PBEsol run on PdAgCuBi (P3m1), lattice parameters set to PdAgCuIn values (remark: doubtful) finished: mean Fermi velocity = 7.788 10⁵ m/s
GFN1-xTB (tight binding) run on InGa₃O₆ (Cm), ε_biax = -2% in the (010) plane finished: volume = 11.5 Å³/atom
PBE+D3(BJ) run on NaGaSSe (P3m1), on the lattice of AgGaSSe finished: density of states within about 0.2 eV of the Fermi level = 0.696 states/eV per atom
HSE06 run on rhombohedral MoS₂, +2.4% axial strain along [112̄0] at fixed cross-section finished: calculated band gap = 1.22 eV
PET-OMat-S (machine-learned potential) run on CdMgS₂ (P3m1) finished: elastic constant C44 = 16.98 GPa
PET-OMat-S (machine-learned potential) run on Fe₂CoNi (P4mm), [110] axis strained uniaxially by +4.5% finished: volume = 11.7 Å³/atom
PBE run on Sr3V2O8 (R-3m) (remark: doubtful: it includes the strain energy of another functional's geometry) finished: energy of formation = -2.88 eV/atom
AM05+SOC run on rock-salt SrTe, [111] axis strained uniaxially by +2% finished: calculated smallest direct gap = 2.250 eV; vs experimental value: unstrained SrTe (Fm-3m): smallest direct gap = 3.6 eV (optical spectroscopy)
PBEsol run on ZrGeTiSiO₈ (I4̄m2), under an applied pressure of 10 GPa finished: calculated smallest direct gap = 1.508 eV
PBEsol run on Ni₂AsSb (P6̄m2), +3% axial strain along [112̄0] at fixed cross-section finished: mean distance to the nearest neighbour = 2.468 Å, shortest distance from As to its first shell of neighbours = 2.497 Å, longest distance from As to its first shell of neighbours = 2.520 Å
HSE06@PBE run on Zn₂AsBr (P2), (001) in-plane biaxial strain of +1.6%, no out-of-plane cell relaxation finished: calculated band gap = 1.18 eV
PBE run on ZrTaC₂ (R3̄m) finished: resistivity times mean free path, ρλ (in the basal plane) = 10.81 10⁻¹⁶ Ω m², resistivity times mean free path, ρλ (along c) = 9.613 10⁻¹⁶ Ω m²
PBEsol run on AuIn4 (C2/m) finished: volume = 24.1 Å³/atom
PBE run on Pb2ZrTiO6 (Pmm2), +2% uniaxial strain along [001] finished: energy relative to the unstrained cell = 0.078 meV/atom, uniaxial stress, positive in tension = 0.280 GPa
r²SCAN run on TiNi₃ (Pm3̄m), lattice parameters set to TiPt₃ values finished: net moment = 0.00 μB/atom
PET-OMAD-S (machine-learned potential) run on Mo₆GaAs (Pm3̄) finished: lowest optical phonon at the zone centre (negative if imaginary) = 133.3 cm⁻¹
EAM (force field) run on Co₂Cu₃ (R3̄m), ε_biax = +3% in the (0001) plane finished: energy relative to the unstrained cell = 16.23 meV/atom, mean in-plane stress, positive in tension = 6.778 GPa
PBE run on CoNi₂Cu (P2/m) finished: net moment = 0.67 μB/atom
r²SCAN+rVV10 run on TaWS₂Se₂ (P3m1) finished: density of states within about 0.2 eV of the Fermi level = 0.406 states/eV per atom
GW (G₀W₀@PBEsol) run on TiGeO₄ (Cmmm), under an applied pressure of 2.5 GPa finished: calculated band gap = 3.00 eV
HSE06 run on B₄N₃P (Amm2) finished: calculated smallest direct gap = 1.318 eV
PBE run on orthorhombic CsPbBr3 (Pnma) finished: calculated band gap = 2.85 eV
r²SCAN run on GePN3 (Amm2) finished: energy of formation = -0.22 eV/atom
LDA run on PbHfO₃ (R3m), ε_biax = -1% in the (0001) plane finished: energy relative to the unstrained cell = 2.691 meV/atom, mean in-plane stress, positive in tension = -2.989 GPa